{"compound": "ordered W0.5Mo0.5Te2", "space_group": "C2/m", "system": "2D sheet, 2 layers", "method": "PBE", "conduction band minimum below the vacuum level [eV]": 3.74}
{"compound": "β-Ga2O3(100) surface", "system": "17.9 Å film", "method": "PBE+D3", "calculated E_g [eV]": 2.28, "expt.": "bulk Ga2O3 (β, C2/m): optical gap = 4.7 eV (single crystal, (100) face, UV transmission)"}
{"compound": "CdAl2S4", "space_group": "I41/amd", "method": "PBEsol", "calculated largest gap near E_F [eV]": 2.504, "calculated gap between the highest occupied and lowest unoccupied levels [eV]": 2.504, "expt.": "CdAl2S4 (tetragonal, I-4): band gap = 4.2 eV (approximate)"}
{"compound": "TiPtSi", "space_group": "Pnma", "method": "PBEsol", "a-axis lattice constant [Å]": 6.302, "b-axis length [Å]": 3.779, "c lattice constant [Å]": 7.326, "expt.": "a = 6.336, b = 3.802, c = 7.337 Å (powder XRD, on the paper's own axes)"}
{"compound": "MgZnO2", "space_group": "Cmmm", "system": "(100) surface, 11.6 Å film", "method": "SevenNet-l3i5 (machine-learned potential)", "E_surf [J/m²]": 2.57}
{"compound": "Y4Ni3PtSb4", "space_group": "P-43m", "method": "r²SCAN+rVV10", "S-wave velocity of the polycrystalline material [km s⁻¹]": 2.776, "Θ_D (elastic) [K]": 329.7}
{"compound": "RuNiGe2", "space_group": "Pmc21", "method": "MACE-MPA-0 (machine-learned potential)", "formation energy [eV per atom]": -0.28}
{"compound": "Mg3ZnO4", "space_group": "R-3m", "system": "(11-20) surface, 4.5 Å film", "method": "PBEsol", "conduction band minimum below the vacuum level [eV]": 3.65}
{"compound": "InBi", "space_group": "P4/nmm", "system": "(001) surface, 19.6 Å film", "method": "revPBE", "remark": "doubtful: it includes the strain energy of another functional's geometry", "E_surf [J/m²]": 0.08}
{"compound": "YSc4N5", "space_group": "R-3m", "system": "C substituting for N (site 2 of 3), 1 in 15", "method": "PBEsol", "remark": "doubtful", "M_tot per cell [μ_B]": 0.177, "maximum local spin moment [μ_B]": 0.053}
{"compound": "rock-salt SrS", "method": "PBE", "mean atomic volume [Å3/atom]": 27.9, "expt.": "volume = 27.14 Å³/atom (diffraction)"}
{"compound": "GaScAl2O6", "space_group": "R3", "method": "PBEsol", "mean atomic volume [Å3/atom]": 9.6}
{"compound": "ordered LiMg0.5Zn0.5Ag2", "space_group": "R-3m", "method": "r2SCAN", "electronic DOS in a window of about ±0.2 eV centered on the Fermi energy [states/eV per atom]": 0.289}
{"compound": "Hf2TiN3", "space_group": "P-3m1", "system": "(10-10) surface, 8.1 Å film", "method": "PBEsol", "mean nearest-neighbor separation [Å]": 2.077, "distance between the top and bottom atomic planes of the slab [Å]": 6.975, "shortest interatomic contact [Å]": 1.914}
{"compound": "AlGa5NP2As3", "space_group": "Cm", "method": "LDA", "enthalpy of mixing ΔH_mix from the Cm end members Ga6NP2As3 and Al6NP2As3 [meV/atom]": -30.58}
{"compound": "Al2SeS", "space_group": "P-3m1", "system": "sheet, 1 layer", "method": "r2SCAN", "ionization energy [eV]": 6.30}